Calculated properties

Q: What does PET-OMAD-S (machine-learned potential) give for Mg2Zn4SSe5 (P3m1)?
A: The energy of formation is -0.86 eV per atom.

Task: estimate the DFT (PBEsol) result for a 2D sheet of NbHfS₄ (P2/m, no. 10) (1L nanosheet) (remark: doubtful).
Answer: density of states within about 0.2 eV of the Fermi level 0.408 states/eV per atom

Task: estimate the DFT (PBEsol) result for ordered In₀.₇₅Ga₀.₂₅Te₀.₅Se₀.₅(100) (C2, no. 5) (film thickness 8.2 Å).
Answer: surface energy 0.16 J/m²

Q: What does DFT (PBEsol) give for N substituting for C in MgCNi3 (R-3m) (1 in 7) (remark: doubtful: it includes the strain energy of another functional's geometry)?
A: The substitution energy is -0.63 eV.

Task: estimate the hybrid DFT (HSE06) result for HfO₂(100) (P4₂/nmc, no. 137) (film thickness 10.8 Å) (remark: doubtful: the cells may differ in a second way, such as a distortion that only some of them made, so their differences needn't come from the stated change).
Answer: theoretical smallest direct gap 5.484 eV
In the lab, bulk HfO2 (monoclinic, P21/c) shows a smallest direct gap of 5.61 eV (powder, 300 K, diffuse reflectance).

Task: estimate the DFT (PBEsol) result for β-AlLi(110) (film thickness 4.5 Å).
Answer: surface energy 0.78 J/m²

Task: estimate the DFT (PBE) result for the (100) surface of GeSiO4 (P-421m) (4.3 Å film).
Answer: ionization potential 8.57 eV

Q: What does DFT (PBEsol) give for K3TaO8 (I-42m)?
A: The volume is 15.0 Å³ per atom.